Na2B8O13 (P21/c): calculated and measured properties

Volume: calculated: PBEsol 10.74 Å³/atom; PBE0 10.88 Å³/atom; optB88-vdW 10.41 Å³/atom; r2SCAN+rVV10 10.12 Å³/atom; LAK 10.28 Å³/atom; HSE06 10.86 Å³/atom; LDA 9.92 Å³/atom; HSE06+D3 10.3 Å³/atom; HSEsol 10.49 Å³/atom; r2SCAN+D4 10.25 Å³/atom; r2SCANh 10.39 Å³/atom; PBE 11.25 Å³/atom; r2SCAN 10.42 Å³/atom; rev-vdW-DF2 10.46 Å³/atom | measured: 10.60 Å³/atom (diffraction); 10.70 Å³/atom (diffraction); 10.47 Å³/atom (diffraction)
Formation energy: calculated: rev-vdW-DF2 -2.502 eV/atom; revPBE+D3 -2.321 eV/atom; r2SCAN -2.567 eV/atom; MACE-MPA-0 (a learned potential that was trained on PBE), at its own relaxed structure and not DFT's -2.368 eV/atom; HSE06 -2.505 eV/atom; r2SCAN+rVV10 -2.592 eV/atom; PBE0 -2.502 eV/atom; vdW-DF2 -2.608 eV/atom; vdW-DF-cx -2.456 eV/atom; r2SCANh -2.588 eV/atom; LDA -2.676 eV/atom; PBE -2.402 eV/atom; LAK -2.544 eV/atom; PBEsol -2.453 eV/atom | measured: -5902.8 kJ/mol, or -2.6599 eV/atom (formation enthalpy, 298 K); -1413.2 kcal/mol, or -2.6645 eV/atom (formation enthalpy, 298 K)